Calculated properties

| compound | symmetry | system | theory | remark | result | experimental value |
|---|---|---|---|---|---|---|
| Cd3SeTe2 | P-4m2 | - | rVV10 | - | calculated largest spacing between adjacent energy levels near the Fermi level 0.264 eV; calculated electronic gap between occupied and empty levels 0.264 eV | - |
| Ta3NbO10 | Cm | N_O (site 8 of 8), 10% N | GW (G0W0@r2SCAN) | - | calculated largest spacing between adjacent energy levels near the Fermi level 2.314 eV; calculated electronic gap between occupied and empty levels 2.314 eV | - |
| TiVO3 | R3c | - | CAM-B3LYP | - | calculated largest spacing between adjacent energy levels near the Fermi level 3.685 eV; calculated electronic gap between occupied and empty levels 3.685 eV; highest spin magnetic moment among all atomic sites 2.375 Bohr magnetons | - |
| BeZn3S2Se2 | Cmm2 | - | DD-r2SCANH | - | calculated largest spacing between adjacent energy levels near the Fermi level 3.778 eV; calculated electronic gap between occupied and empty levels 3.778 eV | - |
| Cs2PdCl4 | P4/mmm | - | DFT-PBEsol | - | calculated largest spacing between adjacent energy levels near the Fermi level 1.771 eV; calculated electronic gap between occupied and empty levels 1.771 eV | - |
| ZrAuIn | F-43m | Pb_In, 1 in 8 | DFT-HSE06 | - | calculated largest spacing between adjacent energy levels near the Fermi level 0.612 eV; calculated electronic gap between occupied and empty levels 0.000 eV | - |
| Sr2CaSnTe4 | P2/m | - | r2SCAN+rVV10 | - | calculated largest spacing between adjacent energy levels near the Fermi level 1.931 eV; calculated electronic gap between occupied and empty levels 1.931 eV | - |
| Mg3Zn4O7 | C2/m | - | DFT-HSE06 | - | calculated largest spacing between adjacent energy levels near the Fermi level 4.029 eV; calculated electronic gap between occupied and empty levels 4.029 eV | - |
| antiperovskite Y3AlC | - | - | r2SCAN0 | doubtful | calculated largest spacing between adjacent energy levels near the Fermi level 0.760 eV; calculated electronic gap between occupied and empty levels 0.760 eV | - |
| ZnCN2 | R-3m | - | DFT-HSE06 | - | calculated largest spacing between adjacent energy levels near the Fermi level 3.408 eV; calculated electronic gap between occupied and empty levels 3.408 eV | ZnCN2 (I-42d): band gap 4.32 eV (indirect gap) |
| Cd3ZnSeTe3 | Pmm2 | Sb substituting for Cd (next to 1 Se and 3 Te), 1 in 12 | DFT-HSE06 | doubtful | calculated largest spacing between adjacent energy levels near the Fermi level 0.607 eV | - |
| Cd4Zn3S5Te2 | R3m | - | DFT-HSE06 | - | calculated largest spacing between adjacent energy levels near the Fermi level 0.490 eV; calculated electronic gap between occupied and empty levels 0.490 eV | - |
| NaCrSe2 | P-3m1 | Se_i^{×}, 36-atom cell | DFT-HSE06 | - | calculated largest spacing between adjacent energy levels near the Fermi level 1.439 eV; calculated electronic gap between occupied and empty levels 1.439 eV; total spin moment per cell 27 Bohr magnetons; highest spin magnetic moment among all atomic sites 3.195 Bohr magnetons | - |
| trirutile MgBi2O6 | - | - | HISS | doubtful | calculated largest spacing between adjacent energy levels near the Fermi level 2.319 eV | optical gap 1.61 eV (diffuse reflectance) |
| In2Ga3AlSb6 | P-4m2 | - | DFT-HSE06 | - | calculated largest spacing between adjacent energy levels near the Fermi level 0.605 eV; calculated electronic gap between occupied and empty levels 0.605 eV | - |
| MgYGaS4 | Imma | - | M06 | - | calculated largest spacing between adjacent energy levels near the Fermi level 2.199 eV; calculated electronic gap between occupied and empty levels 2.199 eV | - |
| M-type YTaO4 | - | - | MS2 | - | calculated largest spacing between adjacent energy levels near the Fermi level 4.345 eV; calculated electronic gap between occupied and empty levels 4.345 eV | band gap 5.0 eV (transmittance) |
| SiSe2 | P21/c | - | HSE06+D3(BJ) | - | calculated largest spacing between adjacent energy levels near the Fermi level 3.211 eV; calculated electronic gap between occupied and empty levels 3.211 eV | SiSe2 (phase not stated): band gap 2.4 eV |
| ZnTa2N4 | Fd-3m | P_N, 1 in 32 | DFT-PBEsol | - | calculated largest spacing between adjacent energy levels near the Fermi level 0.337 eV; calculated electronic gap between occupied and empty levels 0.337 eV | - |
| α-B | - | Sn_B (6-fold site), 1 in 48 | DFT-HSE06 | - | calculated largest spacing between adjacent energy levels near the Fermi level 1.433 eV; calculated electronic gap between occupied and empty levels 0.000 eV | undoped B (β-rhombohedral, R-3m): band gap 1.5 eV (approximate) |
| Sc2GaAlN4 | P2/m | - | DFT-HSE06 | - | calculated largest spacing between adjacent energy levels near the Fermi level 2.287 eV; calculated electronic gap between occupied and empty levels 2.287 eV | - |
| zinc blende ZnSe | F-43m | - | DD-RSH-CAM | - | calculated largest spacing between adjacent energy levels near the Fermi level 2.960 eV; calculated electronic gap between occupied and empty levels 2.960 eV | band gap 2.7 eV (zincblende, 298 K) |
| Cd4Zn4Se7Te | P3m1 | Sb substituting for Se (site 7 of 7), 4.76% Sb | DFT-r2SCAN | - | calculated largest spacing between adjacent energy levels near the Fermi level 0.609 eV; calculated electronic gap between occupied and empty levels 0.000 eV | - |
| HfTi2GeO8 | Cm | Zr substituting for Ti (5-fold site), 1 in 6 | r2SCAN-L | - | calculated largest spacing between adjacent energy levels near the Fermi level 2.802 eV; calculated electronic gap between occupied and empty levels 2.802 eV | - |